Calculated properties

Within hybrid DFT (HSE06), LiAuO₂ (lithium gold oxide) (space group C2/m, #12) is found to have a formation enthalpy of -0.80 eV atom⁻¹.
Within DFT (PBEsol), CrSe₂ (chromium selenide) (space group Pa3̄, #205) is found to have an average volume per atom of 17.8 Å3/atom.
the Mg-W-Rh compound MgWRh₂ (space group P4/mmm, #123) (+1.5% (100) biaxial strain) was studied in DFT (r2SCAN), where its DOS near EF (about ±0.2 eV) equals 0.605 states/eV per atom, its mean Fermi speed equals 5.361 10⁵ m/s and its mean biaxial stress (tension positive) equals 4.562 GPa.
Within DFT (r2SCAN), ordered Ga₀.₈Al₀.₂P₀.₈As₀.₂ (space group Imm2, #44) (-1.6% (010) biaxial strain) is found to have an elastic strain energy of 6.352 meV atom⁻¹ and a mean biaxial stress (tension positive) of -3.107 GPa.
CsNaSe (cesium sodium selenide) (space group P6̄m2, #187) (in the CsNaS lattice) was studied in DD-RSH-CAM, where its theoretical lowest direct band-gap energy E_dir equals 3.610 eV.
Pd₄Se (palladium selenide) (space group P4̄2₁c, #114) ([001] axis strained uniaxially by +2.4%) was studied in PET-OMAD-S (machine-learned potential), where its lowest zone-centre optic mode frequency (negative when imaginary) equals 58.54 cm^-1.
Within DFT (PBEsol), SrBe₂As₂ (strontium beryllium arsenide) (space group I4/mmm, #139) is found to have an average volume per atom of 18.0 Å3/atom.
Within MACE-MPA-0 (machine-learned potential), Ga₃B₄P₇ (space group I4̄m2, #119) is found to have a formation enthalpy of -0.20 eV atom⁻¹.
the Ca-La-Co-Ni compound Ca₂La₄CoNi₃ (space group Cm, #8) (-1% (001) biaxial strain) was studied in DFT (PBEsol), where its lowest zone-centre optic mode frequency (negative when imaginary) equals 55.10 cm^-1.
Li₅PS (space group P4/mmm, #123) ([001] axis strained uniaxially by +0.8%) was studied in r2SCAN+D3(BJ)-ATM, where its εs equals 13.7.
antiperovskite InTi₃N (+4.5% [001] uniaxial strain, lateral dimensions fixed) was studied in DFT (r2SCAN), where its elastic strain energy equals 8.081 meV atom⁻¹ and its stress along the uniaxial loading direction (positive for tension) equals 4.796 GPa.
Within DFT (r2SCAN), GaB₂NSb₂ (space group P3m1, #156) is found to have a bulk elastic modulus of 104 GPa.
Within PET-OMAD-S (machine-learned potential), Li3Tl (space group Fm-3m) is found to have an average volume per atom of 17.9 Å3/atom. Experiment gives Li3Tl (Fm-3m) a volume of 18.55 Å³/atom (diffraction).
Within PET-OMAD-S (machine-learned potential), W₂GaC (tungsten gallium carbide) (space group R3m, #160) (+2.4% (0001) biaxial strain) is found to have an average volume per atom of 13.2 Å3/atom.
Within DFT (r2SCAN), VAg₂PO₆ (space group C2/m, #12) (pressurized to 8 GPa) is found to have a unit cell dimension a of 11.82 angstrom, a unit-cell parameter b of 6.170 angstrom, a length of lattice vector c of 6.123 angstrom, a mass per unit volume of 5.859 g/cm³, a mean distance to the closest neighbouring atom of 1.703 angstrom and a shortest bond length from P to its first coordination sphere of 1.518 angstrom. In the lab, VAg2PO6 (C2/m) shows a = 12.431, b = 6.298, c = 6.3 Å (single crystal, single-crystal X-ray diffraction, on the paper's own axes).
PtNO2F6 (space group Cmmm) was studied in SevenNet-0 (machine-learned potential) (remark: doubtful: it includes the strain energy of another functional's geometry), where its formation enthalpy equals -0.92 eV atom⁻¹.